{"formula": "MgZrO3", "sg": "R3c", "case": "(11-20) surface, 5.3 Å film", "xc": "rigid-ion Morse (force field)", "specific surface energy [J m⁻²]": 1.76}
{"formula": "NbW3S8", "sg": "Pmm2", "case": "neutral W vacancy (site 2 of 3), 24-atom cell", "xc": "DFT-r2SCAN", "DOS near E_F (about ±0.4 eV) [states/eV per atom]": 0.220}
{"formula": "Pt2Ni6GeSi3", "sg": "Pm, no. 6", "xc": "DFT (LDA)", "remark": "doubtful: the average over energy may be far from the value at the Fermi level itself, and can even change the other way", "DOS near E_F (about ±0.4 eV) [states/eV per atom]": 0.378}
{"formula": "Zn6S3SeTe2", "sg": "Pmm2, no. 25", "case": "point defect Li_i^0, 24-atom cell", "xc": "DFT-PBEsol", "max. displacement of host atoms [Å]": 0.163}
{"formula": "6H-zinc sulfide(10-10) slab", "case": "7.8 Å film", "experiment": "bulk ZnS (6H, P63mc): band gap 3.84 eV", "xc": "HSE06@PBE", "theoretical band gap E_g [eV]": 1.99}
{"formula": "TaNiSi2(100) slab", "sg": "Pmn2_1, no. 31", "case": "4.1 Å film", "xc": "DFT-r2SCAN", "DOS near E_F (about ±0.2 eV) [states/eV per atom]": 0.528}
{"formula": "MgZnO2", "sg": "P3m1", "xc": "DFT-PBE", "a [Å]": 3.298, "c-axis lattice parameter [Å]": 10.44}
{"formula": "Ge2SiC3", "sg": "Cm", "xc": "DFT-r2SCAN", "theoretical maximum gap around the Fermi energy [eV]": 0.406, "theoretical E_gap (HOMO-LUMO) [eV]": 0.406}
{"formula": "Hf2ZrTiN4(010) slab", "sg": "C2/m, no. 12", "case": "4.7 Å film", "xc": "DFT-r2SCAN", "DOS near E_F (about ±0.2 eV) [states/eV per atom]": 0.455}
{"formula": "IrCS4(010) slab", "sg": "P2_1/c, no. 14", "case": "11.3 Å film", "xc": "DFT-PBEsol", "average nearest-neighbor distance ⟨d_NN⟩ [Å]": 1.879, "slab thickness d between the centres of the outermost atoms [Å]": 10.37, "min. internuclear distance [Å]": 1.572}
{"formula": "ordered In1.5Al0.5O3", "sg": "R3, no. 146", "case": "point defect V_Al^0, 40-atom cell, from the pure elements", "xc": "DFT-PBEsol", "defect formation enthalpy ΔH_f [eV]": 12.71}
{"formula": "molybdenum", "case": "thin (111)-oriented layer, about 13 Å thick, with In for the outermost Mo", "xc": "DFT-PBE", "DOS near E_F (about ±0.2 eV) [states/eV per atom]": 0.914}
{"formula": "zinc-blende indium phosphide", "sg": "F-43m, no. 216", "experiment": "shear modulus 33 GPa, Young's modulus 86 GPa, C11 102.2 GPa (single crystal, 298 K), C12 56.1 GPa (zincblende, 300 K), C44 46 GPa, Poisson's ratio 0.36", "xc": "PBE+D4", "G_Hill [GPa]": 31.27, "E_Hill [GPa]": 80.93, "C11 [GPa]": 91.86, "C12 [GPa]": 52.34, "C44 [GPa]": 42.53, "Poisson's ratio (Voigt–Reuss–Hill average)": 0.294}
{"formula": "Zr6AlSiC4", "sg": "P-6m2, no. 187", "case": "point defect V_Zr^0 (site 2 of 3), 36-atom cell, from the pure elements", "xc": "DFT-PBE", "remark": "doubtful: it includes the strain energy of another functional's geometry", "defect formation enthalpy ΔH_f [eV]": 5.19}
{"formula": "TiPt3SSe7", "sg": "Pm, no. 6", "case": "point defect S_Pt^0 (next to 2 S and 4 Se), 24-atom cell, from the pure elements", "xc": "PBE+D3(BJ)", "defect formation enthalpy ΔH_f [eV]": 1.81}
{"formula": "ZrMoS4", "sg": "P-6m2", "case": "Ti substituting for Zr, 1 in 4", "xc": "DFT (LDA)", "remark": "doubtful: it includes the strain energy of another functional's geometry", "ΔE_sub [eV]": 0.15}
{"formula": "zinc-blende cadmium telluride", "case": "point defect Ga_Cd, 1 in 16", "xc": "DFT-PBEsol", "ΔE_sub [eV]": 1.00}
{"formula": "HfSc3N4", "sg": "Pm-3m, no. 221", "xc": "DFT-PBEsol", "formation energy per atom [eV per atom]": -2.10}
{"formula": "rutile-type iridium oxide(110) slab", "case": "6.4 Å film", "xc": "DFT-r2SCAN", "specific surface energy [J m⁻²]": 1.74}
{"formula": "Ti4NbN5", "sg": "Immm, no. 71", "xc": "DFT-PBE", "formation energy per atom [eV per atom]": -1.59}
{"formula": "ordered Ta0.4Nb0.6N", "sg": "P-6m2, no. 187", "case": "point defect V_Nb^0 (site 2 of 2), 40-atom cell", "xc": "DFT-PBEsol", "average nearest-neighbor outward relaxation at the defect site [Å]": 0.077, "max. displacement of host atoms [Å]": 0.156}
{"formula": "YInSc4Ga2N8", "sg": "C222, no. 21", "xc": "DFT-PBE", "volume per atom [A^3/atom]": 11.8}
{"formula": "PdAu(001) slab", "sg": "P2/m, no. 10", "case": "11.5 Å film", "xc": "EAM (force field)", "specific surface energy [J m⁻²]": 1.18}
{"formula": "FeCoSi4(001) slab", "sg": "C2/m, no. 12", "case": "12.9 Å film", "xc": "DFT-PBE", "remark": "doubtful", "DOS near E_F (about ±0.2 eV) [states/eV per atom]": 0.571}